Simulation summary

| Compound | Symmetry | System | Method | Remark | Result | measured |
|---|---|---|---|---|---|---|
| Cr3Si | Pm-3n | - | DFT (r2SCAN) | - | density of states within about 0.4 eV of the Fermi level 0.658 states/eV per atom; highest zone-centre vibration of the computed cell 429.8 cm⁻¹ | - |
| CrAu4 | C2/m | - | DFT (PBEsol) | - | lattice constant a 9.065 Å; lattice constant b 3.977 Å; lattice constant c 6.409 Å; density 16.95 g/cm³; mean distance to the nearest neighbour 2.815 Å; β of the conventional cell 134.6 ° | - |
| BaCu2As2 | P4/nmm, no. 129 | in the unit cell of BaCu2Sb2 | PET-OMat-S (machine-learned potential) | without LO-TO splitting | top optical phonon 148 cm⁻¹ | - |
| Zr2Pt2AlSb | I-42d, no. 122 | - | PET-OMat-S (machine-learned potential) | without LO-TO splitting | top optical phonon 301 cm⁻¹ | - |
| YNbO4 | Cmc21 | - | hybrid DFT (HSE06) | - | mean electron mass 1.42 electron masses | - |
| Hf2NiAl | Pmm2, no. 25 | - | DFT (PBEsol) | - | transverse speed of sound in a polycrystal 1.701 km/s; elastic Debye temperature 222.2 K | - |
| Zn6TaV3O16 | Cm, no. 8 | - | DFT (PBEsol) | - | static permittivity 13.6 | - |
| Cs6Ag3AuI2 | I4mm, no. 107 | - | hybrid DFT (HSE06) | doubtful: it includes the strain energy of another functional's geometry | energy of mixing from Cs3Au2I and Cs3Ag2I in the P4/mmm structure 1.825 meV/atom | - |
| CdHg2Zn3S6 | P3m1, no. 156 | - | Stillinger-Weber (force field) | - | lowest optical phonon at the zone centre (negative if imaginary) 34.87 cm⁻¹ | - |
| Na2CdSTe | P3m1, no. 156 | applied [1-100]–[0001] shear of +2.25% | hybrid DFT (HSE06) | - | lowest optical phonon at the zone centre (negative if imaginary) 72.10 cm⁻¹ | - |
| AlB2-type yttrium disilicide | - | uniaxial [1-100] strain of +3.6% | SCAN+rVV10 | - | volume 18.8 Å³ per atom | unstrained YSi2 (P6/mmm): volume = 17.53 Å³/atom (diffraction) |
| Cs2SiCl6 | Fm-3m, no. 225 | - | DFT (r2SCAN) | without LO-TO splitting | top optical phonon 397 cm⁻¹ | - |
| ordered Cs0.5Rb0.5ZnBi | P4mm, no. 99 | - | DFT (r2SCAN) | without LO-TO splitting | top optical phonon 150 cm⁻¹ | - |
| Ta2V3Ni | R-3m, no. 166 | - | DFT (r2SCAN) | - | energy of formation -0.16 eV per atom | - |
| InSnSb | P3m1, no. 156 | - | OFR2 | - | energy of formation -0.02 eV per atom | - |
| Fr2CsCuF6 | Fm-3m, no. 225 | in the unit cell of Fr2CsAgF6 | DFT (LDA) | - | largest spin moment on one atom 1.049 μB | - |
| ZrNi2Si2 | I4/mmm, no. 139 | under biaxial strain of -2.25% in the (110) plane | DFT (r2SCAN) | - | lowest optical phonon at the zone centre (negative if imaginary) 160.1 cm⁻¹ | - |
| LaAuZn2Sn | I4mm, no. 107 | - | SevenNet-l3i5 (machine-learned potential) | - | lowest optical phonon at the zone centre (negative if imaginary) 18.03 cm⁻¹ | - |
| tantalum monophosphide (TaP) | I41md, no. 109 | uniaxial [001] strain of -3.6% | vdW-DF2 | - | lowest optical phonon at the zone centre (negative if imaginary) 127.8 cm⁻¹ | - |
| CsBrF2 | Pnnm | - | DFT (r2SCAN) | - | static permittivity 5.2 | - |
| NaPt2Te3 | R-3m, no. 166 | - | hybrid DFT (HSE06) | without LO-TO splitting | top optical phonon 192 cm⁻¹ | - |
| MgSc3O | Pm-3m | +3% shear strain between [110] and [001] | SevenNet-l3i5 (machine-learned potential) | - | lowest optical phonon at the zone centre (negative if imaginary) 58.64 cm⁻¹ | - |
| ZrCu3NiGa | R3m, no. 160 | - | DFT (r2SCAN) | - | energy of formation -0.26 eV per atom | - |
| LuWO4 | P2/c | - | DFT (PBEsol) | - | volume 11.7 Å³ per atom | - |